Simulation summary

BLYP gives Ta<sub>2</sub>RuAl (I4/mmm) a cell volume per atom of 16.9 A^3/atom.

PET-OMAD-S (machine-learned potential) predicts that cubic nickel diarsenide has a cell volume per atom of 15.6 A^3/atom. In experiments on it, the volume is 16.01 Å³/atom (diffraction).

DFT-LDA predicts that rock-salt CaS (Fm-3m) (-0.75% biaxial strain in the (001) plane) has a cell volume per atom of 21.2 A^3/atom. In experiments on unstrained CaS (Fm-3m), the volume is 23.03 Å³/atom (diffraction).

RPBE predicts that ScAlN2 (P4/nmm) (+1.6% biaxial strain in the (001) plane) has a cell volume per atom of 10.6 A^3/atom.

DFT (PBE) predicts that NbTaMo2 (Fm-3m) has a cell volume per atom of 16.9 A^3/atom.

DFT (PBE) predicts that zinc-blende GaAs (F-43m) (-1.2% biaxial strain in the (001) plane) has a cell volume per atom of 23.7 A^3/atom. Measurements on unstrained GaAs (F-43m) find a volume of 22.59 Å³/atom (diffraction).

PET-MAD-S 1.6 (machine-learned potential) predicts that O3-NaRhO2 (R-3m) has a cell volume per atom of 10.6 A^3/atom. Measurements on it find a volume of 10.75 Å³/atom (diffraction).

DFT-LDA gives GaB2N2P (I-4m2) (+1.2% biaxial strain in the (001) plane) a cell volume per atom of 9.5 A^3/atom.

DFT (PBEsol) gives TaAu3 (Fm-3m) a cell volume per atom of 16.9 A^3/atom.

DFT (PBEsol) gives tungsten (Im-3m) (-3% biaxial strain parallel to (001)) a cell volume per atom of 15.1 A^3/atom. When unstrained W (Im-3m) is measured, the volume is 15.85 Å³/atom (298 K, diffraction).

DFT (PBEsol) gives KSnAs (P6<sub>3</sub>mc) a cell volume per atom of 31.0 A^3/atom. Experiment gives it a volume of 31.13 Å³/atom (diffraction).

DFT (PBEsol) predicts that MgZnO2 (R-3m) (-0.8% uniaxial strain along [1-100]) has a cell volume per atom of 9.5 A^3/atom.

PET-OMAD-S (machine-learned potential) predicts that RhCu (Pmmn) has a cell volume per atom of 12.6 A^3/atom.

DFT (PBEsol) gives half-Heusler lithium zinc arsenide (F-43m) (external pressure of 12 GPa) a cell volume per atom of 14.7 A^3/atom.

DFT (PBEsol) predicts that face-centered cubic gold (external pressure of 4.5 GPa) has a cell volume per atom of 16.6 A^3/atom. Experimentally, Au (Fm-3m) at ambient pressure has a volume of 16.88 Å³/atom (293 K, diffraction).

DFT (PBEsol) predicts that Ga<sub>2</sub>AlBN<sub>4</sub> (P-42m) (+2.25% biaxial strain parallel to (001)) has a cell volume per atom of 9.8 A^3/atom.